DFT results

At the PET-OMat-S (machine-learned potential) level, Fe3InO6 (R3, No. 146) shows a shear modulus (Hill average) of 69.10 GPa, a Young's modulus (Hill average) of 182.8 GPa, an elastic constant C11 of 293.7 GPa, an elastic constant C12 of 141.5 GPa, an elastic constant C13 of 118.6 GPa and an elastic constant C33 of 222.8 GPa.
According to AM05, LiScF4 (R-3m, No. 166) (at 2.5 GPa) has a calculated band gap of 6.00 eV.
At the GGA-PBEsol level, Sr2ZrHfO6 (Amm2, No. 38) shows a volume of 14.0 Å³ per atom.
At the GGA-PBE level, Sn3C (P3m1) shows a density of 6.285 g/cm³, a mean distance to the nearest neighbour of 2.377 Å, a lattice constant a of 3.473 Å, a lattice constant c of 9.312 Å and a mean distance from the C site to its 4 nearest neighbours of 2.171 Å.
At the GGA-PBEsol level, In2AlP2As (P3m1, No. 156) shows a formation energy of -0.27 eV per atom.
At the GGA-PBEsol level, Ce2GdO3 (P-3m1, No. 164) shows a density of 9.200 g/cm³, a mean distance to the nearest neighbour of 2.420 Å, a lattice constant a of 3.445 Å, a lattice constant c of 8.526 Å and a mean distance from the Gd site to its 6 nearest neighbours of 2.394 Å.
At the GGA-PBEsol level, BaY2Ta2O9 (I4/mmm, No. 139) (at 4 GPa) shows a volume of 13.0 Å³ per atom.
At the GGA-PBEsol level, CaCuO2 (P4/mmm) shows a bulk modulus of 136 GPa. In the lab, it shows a bulk modulus of 96 GPa.
According to MACE-MPA-0 (machine-learned potential), CaZnO2 (P3m1) has a bulk modulus of 90 GPa.
At the GGA-PBEsol level, SrPbTi2O6 (Imm2, No. 44) (on the lattice of BaSrTi2O6) shows a mean distance to the nearest neighbour of 2.020 Å and a mean distance from the Pb site to its 12 nearest neighbours of 2.804 Å.
At the r2SCAN+rVV10 level, AuO2 (Fmmm, No. 69) (started as Fmmm (form 1)) shows a volume of 15.6 Å³ per atom.
At the r²SCAN level, TaNbAsP (Pmm2) (+1.5% biaxial strain in the (001) plane) shows a volume of 16.9 Å³ per atom.